First-principles data

compound, symmetry, system, experiment, method, remark, result
monoclinic SrTeF₆(100) surface, #12, 8.9 Å film, -, TASK, -, valence band maximum below the vacuum level 7.43 eV
tetragonal CoIn₆, #123, -, -, r2SCAN meta-GGA, -, cell volume per atom 23.0 Å3/atom
monoclinic Hf₃ZrN₂, #12, "neutral V_N center (next to 5 Hf and 1 Zr), 36-atom cell, from the pure elements", -, rev-vdW-DF2, doubtful: it includes the strain energy of another functional's geometry, formation enthalpy 4.31 eV
tetragonal Ti₆MoWFe₄, #139, -, -, MACE-MPA-0 (machine-learned potential), -, formation energy -0.23 eV/atom
MgPtO3, R3c, -, -, HSE06 hybrid DFT, -, calculated largest spacing between adjacent energy levels near the Fermi level 2.798 eV; calculated HOMO-LUMO energy gap ΔEHL 2.798 eV
orthorhombic TiSi₃O₈, #71, -, -, MACE-MPA-0 (machine-learned potential), -, formation energy -2.83 eV/atom
monoclinic V₂O₅ (vanadium(V) oxide), #14, -, "V2O5 (orthorhombic layered (Pmmn)): optical gap = 2.3 eV (single crystal, 300 K, transmission EELS)", DFT-LDA, -, calculated largest spacing between adjacent energy levels near the Fermi level 1.917 eV; calculated HOMO-LUMO energy gap ΔEHL 1.917 eV
ZnIn3AsTe4, P1, "Ga substituting for Zn, 1 in 4", -, r2SCAN meta-GGA, doubtful, substitution energy E_sub 1.01 eV
tetragonal CsTl₂NbTe₄(001) surface, #121, 4.5 Å film, -, HSE06 hybrid DFT, -, calculated E_gap 2.63 eV
orthorhombic B₃N₂P, #21, -, -, DFT (PBEsol), -, calculated largest spacing between adjacent energy levels near the Fermi level 1.172 eV; calculated HOMO-LUMO energy gap ΔEHL 1.172 eV
monoclinic NbMoS₂Se₂, #8, "two-dimensional (2D) nanosheet, 2 layers", -, HSE06+D3(BJ), -, electronic DOS in a window of about ±0.2 eV centered on the Fermi energy 0.333 states/eV per atom
MAX-phase niobium gallium carbide(112̄0) surface, -, 6.2 Å film, -, HSE06 hybrid DFT, doubtful, electronic DOS in a window of about ±0.2 eV centered on the Fermi energy 0.397 states/eV per atom